Simulation summary

hybrid DFT (HSE06) predicts that the BaCuAs (001) surface in P2<sub>1</sub>3, #198 (16.5 Å thin film) has an ionization potential of 3.22 eV.
DFT (r2SCAN) predicts that Li at the Ga position in V<sub>2</sub>GaC MAX phase (1 out of 8) has a density of states within about 0.4 eV of the Fermi level of 0.553 states/eV per atom.
hybrid DFT (HSE06) predicts that the Ge<sub>2</sub>Si<sub>5</sub>C (010) surface in Cm, #8 (9.2 Å thin film) has a theoretical smallest direct gap of 0.611 eV.
DFT (PBEsol) predicts that Sb at the Ca position in CaAgTaS<sub>4</sub> in Cmcm, #63 (1 out of 4) (remark: doubtful) has a substitution energy of 4.81 eV.
hybrid DFT (HSE06) gives the (110) surface of TaWGe2Si2 in P4/mmm (9.3 Å film) a work function of 4.38 eV.
hybrid DFT (HSE06) gives the potassium permanganate (001) surface in Pnma, #62 (7.4 Å thin film) a surface energy of 0.10 J/m2.
vdW-DF-cx predicts that the indium tantalate (001) surface in C2/m, #12 (6.6 Å thin film) has an electron affinity of 5.99 eV.
DFT (PBEsol) predicts that the (110) surface of Sr2Ca2In2N in I41/amd (9.1 Å film) has a density of states within about 0.2 eV of the Fermi level of 0.441 states/eV per atom.
hybrid DFT (HSE06) gives the Sc<sub>2</sub>In<sub>2</sub>S (11-20) surface in R-3m, #166 (5.2 Å thin film) (remark: doubtful: it includes the strain energy of another functional's geometry) a surface energy of 0.91 J/m2.
r2SCAN+rVV10 gives neutral antisite Ti on the Zr sublattice (site 1 of 2) in monoclinic N₄RuTiZr₂ in P2₁/m (cell size N_atoms = 32) a density of states within about 0.4 eV of the Fermi level of 0.257 states/eV per atom.
hybrid DFT (HSE06) predicts that Fe3Co3Ni4 in P3m1 has a formation energy of -0.02 eV/atom.
SevenNet-0 (machine-learned potential) gives Ni<sub>2</sub>AuSn<sub>2</sub>Sb<sub>2</sub> in R-3m, #166 a lowest optical phonon at the zone centre (negative if imaginary) of 39.03 cm⁻¹.
hybrid DFT (HSE06) gives La4Br5Cl in C2/m a theoretical band gap of 0.00 eV.
MVS gives the Ta<sub>2</sub>Nb<sub>2</sub>Ru (001) surface in I4/mmm, #139 (16.3 Å thin film) a density of states within about 0.2 eV of the Fermi level of 1.163 states/eV per atom.
DFT (r2SCAN) predicts that a neutral K vacancy in KInH in R-3m (24-atom cell) has a mean outward shift of the defect site's first shell of neighbours of 0.136 Å and a largest shift of a host atom of 0.195 Å.
r2SCAN+rVV10 predicts that GeO in Pca21 has a theoretical widest gap near the Fermi level of 2.181 eV and a theoretical gap between filled and empty levels of 2.181 eV.
DFT (r2SCAN) gives the Ir<sub>5</sub>Co (10-10) surface in P-62m, #189 (16.1 Å thin film) (remark: not the ground state) a density of states within about 0.2 eV of the Fermi level of 1.129 states/eV per atom, a spin polarisation near the Fermi level of -1.72 % and a largest spin moment on one atom of 1.985 μB.
HISS gives the BaCa (110) surface in P4/nmm, #129 (9.9 Å thin film) a work function of 2.46 eV.
hybrid DFT (HSE06) predicts that Au at the Pb position (next to 4 S and 2 Se) in Pb<sub>2</sub>SSe in P4mm, #99 (25% Au-doped) has a theoretical widest gap near the Fermi level of 0.686 eV and a theoretical gap between filled and empty levels of 0.000 eV. Measurements on undoped PbS0.5Se0.5 (alloy, Fm-3m) find a band gap of 0.33 eV (300 K).
PET-OMAD-S+D3(BJ) (machine-learned potential) gives CaMnReO8 in Cm a volume of 14.6 Å³/atom.
DFT (PBEsol) gives a neutral Ge-on-Rh antisite (site 2 of 3) in Sr<sub>2</sub>MgRh<sub>4</sub>Ge<sub>3</sub> in P-4m2, #115 (30-atom supercell) a density of states within about 0.4 eV of the Fermi level of 0.465 states/eV per atom.
hybrid DFT (HSE06) gives the neutral Fr vacancy in FrK<sub>2</sub>NbO<sub>4</sub> in I-42m, #121 (pure-element reservoirs, 32-atom supercell) (remark: doubtful: it includes the strain energy of another functional's geometry) a formation energy of 4.60 eV.
DFT (r2SCAN) predicts that SrPdAgAs<sub>2</sub> in P4/nmm, #129 has a lattice constant a of 4.481 Å, a lattice constant c of 10.48 Å, a density of 7.128 g/cm³, a mean distance to the nearest neighbour of 2.727 Å and a shortest distance between two atoms of 2.501 Å.
PET-MAD-S 1.6 (machine-learned potential) predicts that Mo2Sb3 in C2/m has a shear modulus (Hill average) of 57.36 GPa, a Young's modulus (Hill average) of 131.1 GPa, a Poisson's ratio (Hill average) of 0.143, a longitudinal speed of sound in a polycrystal of 4.010 km/s, a transverse speed of sound in a polycrystal of 2.589 km/s and an elastic Debye temperature of 303.6 K.